Computed values

* ordered BaZr0.5Ti0.5O3 (P4mm), started as P4mm: rigid-ion Morse (force field) (remark: doubtful: this method may have relaxed the cell to another structure than the given one) mean atomic volume 14 Å^3/atom
* ordered W0.5Mo0.5O3 (P2_1), -2.25% uniaxial strain along [010]: PET-MAD-S 1.6 (machine-learned potential) mean atomic volume 14 Å^3/atom
* zinc silicon nitride (P-6m2): DFT (PBE) mean atomic volume 10 Å^3/atom
* zirconium oxysulfide (F-43m): MACE-MPA-0 (machine-learned potential) mean atomic volume 16 Å^3/atom; vs experiment: ZrOS (P213): volume = 15.40 Å³/atom (diffraction)
* HfTiN2 (C2/m): DFT (PBEsol) mean atomic volume 10 Å^3/atom
* hexagonal vanadium disilicide: DFT (PBEsol) mean atomic volume 12 Å^3/atom; vs experiment: volume = 12.82 Å³/atom (diffraction)
* ordered W0.75Mo0.25 (R-3m), +1% biaxial strain in the (0001) plane: DFT (PBE) mean atomic volume 16 Å^3/atom
* rhombohedral cesium germanium bromide (R3m): PBE+D3 mean atomic volume 36 Å^3/atom
* AgCuAl2 (P-6m2), -1% biaxial strain in the (0001) plane: r2SCAN meta-GGA mean atomic volume 15 Å^3/atom
* strontium titanate (Amm2), at 3 GPa: PET-MAD-S 1.6+D3(BJ) (machine-learned potential) mean atomic volume 12 Å^3/atom; vs experiment: SrTiO3 (Pm-3m) at ambient pressure: volume = 11.85 Å³/atom (diffraction)
* hcp technetium (P6_3/mmc): DFT (PBEsol) mean atomic volume 14 Å^3/atom; vs experiment: volume = 14.30 Å³/atom (diffraction)
* SbInSeTe2 (R3m): DFT-LDA mean atomic volume 29 Å^3/atom